Computed values

TaWMoRh (F-43m); WC; mean density of states in a window of roughly ±0.2 eV centred on E<sub>F</sub>: 1.214 states/eV per atom; mean carrier speed at the Fermi energy: 3.154 10⁵ m/s
famatinite Cu3SbS4 (I-42m), +2.25% shear strain between [110] and [001]; GGA-PBEsol; mean density of states in a window of roughly ±0.2 eV centred on E<sub>F</sub>: 0.268 states/eV per atom; strain energy per atom: 1.176 meV atom⁻¹; shearing stress: 0.872 GPa
copper, -2.4% biaxial strain in the (001) plane; rVV10; mean density of states in a window of roughly ±0.2 eV centred on E<sub>F</sub>: 0.303 states/eV per atom; mean carrier speed at the Fermi energy: 10.94 10⁵ m/s; direction-averaged Drude plasma frequency: 8.935 eV; in-plane Drude plasma frequency: 8.915 eV; ω<sub>p</sub> ∥ c: 8.974 eV; orientation-averaged ρλ product: 6.751 10⁻¹⁶ Ω m²; vs expt.: unstrained Cu (Fm-3m): plasma energy = 8.4 eV (300 K, infrared Drude fit), plasma energy = 9.3 eV (bulk), plasma energy = 8.88 eV (Drude fit to measured dielectric function)
Mo<sub>2</sub>GeSi (Fm-3m, No. 225); GGA-PBEsol; mean density of states in a window of roughly ±0.2 eV centred on E<sub>F</sub>: 1.139 states/eV per atom; mean carrier speed at the Fermi energy: 4.423 10⁵ m/s; direction-averaged Drude plasma frequency: 7.825 eV; orientation-averaged ρλ product: 4.285 10⁻¹⁶ Ω m²
cubic niobium carbide, +0.8% biaxial strain in the (001) plane; r²SCAN; mean density of states in a window of roughly ±0.2 eV centred on E<sub>F</sub>: 0.360 states/eV per atom; mean carrier speed at the Fermi energy: 8.334 10⁵ m/s; direction-averaged Drude plasma frequency: 7.591 eV; in-plane Drude plasma frequency: 7.590 eV; ω<sub>p</sub> ∥ c: 7.593 eV; orientation-averaged ρλ product: 7.214 10⁻¹⁶ Ω m²
alpha-calcium, +1.5% shear strain between [001] and [110]; r²SCAN; mean density of states in a window of roughly ±0.2 eV centred on E<sub>F</sub>: 1.159 states/eV per atom; direction-averaged Drude plasma frequency: 4.678 eV; orientation-averaged ρλ product: 12.45 10⁻¹⁶ Ω m²; strain energy per atom: 0.566 meV atom⁻¹; shearing stress: 0.265 GPa
TiIrAl (I4mm, No. 107); GGA-PBEsol; mean density of states in a window of roughly ±0.2 eV centred on E<sub>F</sub>: 0.852 states/eV per atom; mean carrier speed at the Fermi energy: 2.374 10⁵ m/s; G<sub>H</sub>: 80.34 GPa; E<sub>Hill</sub>: 209.3 GPa; elastic tensor component C<sub>11</sub>: 315.3 GPa; elastic tensor component C<sub>12</sub>: 100.5 GPa
gray tin (tin), +2% uniaxial strain along [111]; r²SCAN; mean density of states in a window of roughly ±0.2 eV centred on E<sub>F</sub>: 0.041 states/eV per atom; strain energy per atom: 3.354 meV atom⁻¹; uniaxial normal stress (compression negative): 1.468 GPa
HfWRuC (P-6m2, No. 187), on the lattice of HfWAlC; SCAN; mean density of states in a window of roughly ±0.2 eV centred on E<sub>F</sub>: 0.478 states/eV per atom
epsilon-zirconium dihydride; r²SCAN; mean density of states in a window of roughly ±0.2 eV centred on E<sub>F</sub>: 0.200 states/eV per atom; mean carrier speed at the Fermi energy: 4.416 10⁵ m/s; direction-averaged Drude plasma frequency: 3.756 eV; in-plane Drude plasma frequency: 3.724 eV; ω<sub>p</sub> ∥ c: 3.818 eV; orientation-averaged ρλ product: 19.38 10⁻¹⁶ Ω m²
B2 cobalt aluminide; r²SCAN; mean density of states in a window of roughly ±0.2 eV centred on E<sub>F</sub>: 0.346 states/eV per atom; mean carrier speed at the Fermi energy: 2.979 10⁵ m/s
B32 lithium aluminide; LDA (VWN); mean density of states in a window of roughly ±0.2 eV centred on E<sub>F</sub>: 0.177 states/eV per atom; mean carrier speed at the Fermi energy: 5.478 10⁵ m/s
PtCuAl2 (P-6m2); GGA-PBEsol; mean density of states in a window of roughly ±0.2 eV centred on E<sub>F</sub>: 0.341 states/eV per atom; G<sub>H</sub>: 51.82 GPa; E<sub>Hill</sub>: 139.2 GPa; elastic tensor component C<sub>11</sub>: 189.6 GPa; elastic tensor component C<sub>12</sub>: 113.6 GPa; elastic tensor component C<sub>13</sub>: 115.1 GPa
B2 AuZn (Pm-3m, No. 221), +1.6% biaxial strain in the (001) plane; PBE+SOC; mean density of states in a window of roughly ±0.2 eV centred on E<sub>F</sub>: 0.231 states/eV per atom; mean carrier speed at the Fermi energy: 14.53 10⁵ m/s
bcc lithium, -0.75% biaxial strain in the (111) plane; DFT-LDA; mean density of states in a window of roughly ±0.2 eV centred on E<sub>F</sub>: 0.490 states/eV per atom; mean carrier speed at the Fermi energy: 8.191 10⁵ m/s; direction-averaged Drude plasma frequency: 6.689 eV; in-plane Drude plasma frequency: 6.704 eV; ω<sub>p</sub> ∥ c: 6.660 eV; orientation-averaged ρλ product: 9.346 10⁻¹⁶ Ω m²; vs expt.: unstrained Li (Im-3m): plasma energy = 6.4 eV (Drude fit to optical data), plasma energy = 6.4 eV (by fitting optical data)
TiTaCo6 (P-6m2); WC; mean density of states in a window of roughly ±0.2 eV centred on E<sub>F</sub>: 1.109 states/eV per atom
NbSiC (P4/nmm, No. 129); revPBE; mean density of states in a window of roughly ±0.2 eV centred on E<sub>F</sub>: 0.486 states/eV per atom
gamma-MoC (P-6m2), -1.5% uniaxial strain along [11-20]; GGA-PBEsol; mean density of states in a window of roughly ±0.2 eV centred on E<sub>F</sub>: 0.208 states/eV per atom; mean carrier speed at the Fermi energy: 5.732 10⁵ m/s; direction-averaged Drude plasma frequency: 4.281 eV; orientation-averaged ρλ product: 16.28 10⁻¹⁶ Ω m²; strain energy per atom: 4.276 meV atom⁻¹; uniaxial normal stress (compression negative): -8.852 GPa
1T-LiTiS2 (P-3m1), -0.8% biaxial strain in the (11-20) plane; DFT-LDA; mean density of states in a window of roughly ±0.2 eV centred on E<sub>F</sub>: 0.469 states/eV per atom; mean carrier speed at the Fermi energy: 4.040 10⁵ m/s; strain energy per atom: 1.091 meV atom⁻¹; average in-plane stress (σ<sub>xx</sub> + σ<sub>yy</sub>)/2 (tensile > 0): -1.382 GPa
AuCu3-type ScIn<sub>3</sub> (Pm-3m, No. 221); GGA-PBEsol; mean density of states in a window of roughly ±0.2 eV centred on E<sub>F</sub>: 0.478 states/eV per atom; direction-averaged Drude plasma frequency: 6.189 eV; orientation-averaged ρλ product: 10.45 10⁻¹⁶ Ω m²
LuAuGe (P6<sub>3</sub>mc, No. 186), at 8 GPa; revPBE (remark: doubtful); mean density of states in a window of roughly ±0.2 eV centred on E<sub>F</sub>: 0.141 states/eV per atom
TiTaVC<sub>2</sub> (R3m, No. 160); GGA-PBE; mean density of states in a window of roughly ±0.2 eV centred on E<sub>F</sub>: 0.428 states/eV per atom
HfTiSi (F-43m, No. 216); GGA-PBEsol; mean density of states in a window of roughly ±0.2 eV centred on E<sub>F</sub>: 1.347 states/eV per atom; mean carrier speed at the Fermi energy: 2.811 10⁵ m/s; degree of spin polarisation around E<sub>F</sub>: 32.20 %; highest spin magnetic moment among all atomic sites: 1.309 Bohr magnetons
body-centered cubic potassium, at 2 GPa; GGA-PBE; mean density of states in a window of roughly ±0.2 eV centred on E<sub>F</sub>: 0.676 states/eV per atom; mean carrier speed at the Fermi energy: 8.238 10⁵ m/s
B1 scandium antimonide, at 3 GPa; r²SCAN; mean density of states in a window of roughly ±0.2 eV centred on E<sub>F</sub>: 0.147 states/eV per atom; direction-averaged Drude plasma frequency: 2.841 eV; orientation-averaged ρλ product: 44.58 10⁻¹⁶ Ω m²
RuAu (P-6m2, No. 187); GGA-PBEsol; mean density of states in a window of roughly ±0.2 eV centred on E<sub>F</sub>: 1.508 states/eV per atom; mean carrier speed at the Fermi energy: 3.265 10⁵ m/s; G<sub>H</sub>: 63.72 GPa; E<sub>Hill</sub>: 175.9 GPa; elastic tensor component C<sub>11</sub>: 351.3 GPa; elastic tensor component C<sub>12</sub>: 227.0 GPa
LaAuGe (P6<sub>3</sub>mc, No. 186), -1.5% biaxial strain in the (0001) plane; r²SCAN (remark: doubtful); mean density of states in a window of roughly ±0.2 eV centred on E<sub>F</sub>: 0.286 states/eV per atom
hcp rhenium, at 5 GPa; r²SCAN; mean density of states in a window of roughly ±0.2 eV centred on E<sub>F</sub>: 0.734 states/eV per atom; direction-averaged Drude plasma frequency: 7.781 eV; in-plane Drude plasma frequency: 7.119 eV; ω<sub>p</sub> ∥ c: 8.960 eV; orientation-averaged ρλ product: 5.993 10⁻¹⁶ Ω m²; product of resistivity and electron mean free path in the ab plane: 7.152 10⁻¹⁶ Ω m²
VNbCN (R3m); LDA (VWN); mean density of states in a window of roughly ±0.2 eV centred on E<sub>F</sub>: 0.427 states/eV per atom; mean carrier speed at the Fermi energy: 4.615 10⁵ m/s
CoTi<sub>2</sub> (Fm-3m, No. 225); r²SCAN; mean density of states in a window of roughly ±0.2 eV centred on E<sub>F</sub>: 0.885 states/eV per atom; mean carrier speed at the Fermi energy: 3.376 10⁵ m/s
niobium, at 20 GPa; RPBE; mean density of states in a window of roughly ±0.2 eV centred on E<sub>F</sub>: 1.322 states/eV per atom; mean carrier speed at the Fermi energy: 6.277 10⁵ m/s
Ti<sub>2</sub>CN (P4/mmm, No. 123); GGA-PBE; mean density of states in a window of roughly ±0.2 eV centred on E<sub>F</sub>: 0.320 states/eV per atom; mean carrier speed at the Fermi energy: 5.927 10⁵ m/s